First-principles data

Crystal & Symmetry & experiment & Theory & Result \\
\hline
PrScO3 & Pnma & a = 5.78, b = 8.024, c = 5.607 Å (orthorhombic perovskite, Pnma setting, powder X-ray diffraction, on the paper's own axes) & PBE+D3 & length of lattice vector a 5.812 Å; b-axis lattice constant 8.049 Å; c lattice constant 5.611 Å \\
manganese metatitanate-I & - & a = 5.155, c = 14.18 Å (pyrophanite, ilmenite type, 298 K, X-ray diffraction) & DFT (r2SCAN) & length of lattice vector a 5.123 Å; c lattice constant 14.231 Å \\
hexagonal Sc$_{3}$In & - & a = 6.421, c = 5.183 Å (D0_19) & B3LYP & length of lattice vector a 6.422 Å; c lattice constant 5.265 Å \\
cubic Pd$_{2}$HfGa & Fm-3m & - & BEEF-vdW & length of lattice vector a 6.457 Å \\
orthorhombic YFO & Pnma & a = 5.601, b = 7.613, c = 5.285 Å (295 K, powder XRD, on the paper's own axes) & r2SCAN+U & length of lattice vector a 5.601 Å; b-axis lattice constant 7.629 Å; c lattice constant 5.285 Å \\
C15 ScNi$_{2}$ & - & a = 6.926 Å (C15 Cu2Mg type) & DFT (r2SCAN) & length of lattice vector a 6.856 Å \\
tetragonal Eu$_{2}$ZnGe$_{2}$OS$_{6}$ & P-42$_{1}$m & a = 9.397, c = 6.159 Å (powder XRD) & DFT (PBEsol) & length of lattice vector a 9.270 Å; c lattice constant 6.040 Å \\
hexagonal Ti$_{5}$Ge$_{3}$ & P6$_{3}$/mcm & a = 7.556, c = 5.223 Å (polycrystal, powder XRD) & DFT (PBE) & length of lattice vector a 7.584 Å; c lattice constant 5.217 Å \\
tetragonal Pb$_{4}$Ga$_{4}$GeS$_{12}$ & P-42$_{1}$c & a = 12.673, c = 6.128 Å (tetragonal) & DFT (r2SCAN) & length of lattice vector a 12.799 Å; c lattice constant 6.204 Å \\
alpha-quartz GeO2 & P3121 & a = 4.987, c = 5.652 Å (α-quartz type, 299 K) & DFT (PBEsol) & length of lattice vector a 4.990 Å; c lattice constant 5.692 Å \\
LaV2Al20 & Fd-3m & a = 14.622 Å (CeCr2Al20-type cubic, powder, 300 K, X-ray diffraction) & BLYP & length of lattice vector a 14.805 Å \\
trigonal iron dibromide (FeBr$_{2}$) & P-3m1 & a = 3.74, c = 6.17 Å (CdI2 type) & r2SCANh & length of lattice vector a 3.774 Å; c lattice constant 6.488 Å \\
Ca3WO6 & P21/c & a = 5.546, b = 5.809 Å (powder X-ray diffraction, on the paper's own axes) & revPBE+D3 & length of lattice vector a 5.530 Å; b-axis lattice constant 5.819 Å; c lattice constant 9.708 Å; β angle 124.49 degrees \\
B19 TiPt & Pmma & a = 4.592, b = 2.761, c = 4.838 Å (powder, on the paper's own axes) & optB86b-vdW & length of lattice vector a 4.603 Å; b-axis lattice constant 2.756 Å; c lattice constant 4.845 Å \\
orthorhombic LaPt & Cmcm & a = 3.974, b = 11.037, c = 4.558 Å (on the paper's own axes) & MS2 & length of lattice vector a 3.957 Å; b-axis lattice constant 10.982 Å; c lattice constant 4.517 Å \\
Na3Li(SO4)2·6H2O & R3c & a = 8.44, c = 30.19 Å & DFT (PBEsol) & length of lattice vector a 8.393 Å; c lattice constant 30.145 Å \\